DFT results

According to DFT-LDA, A15 vanadium-gallium (strained +5.4% in shear between [001] and [110]) has a theoretical energy gap of 0.0 eV. Experiment gives unstrained V3Ga (Pm-3n) a band gap of 0 eV (a metal, no gap).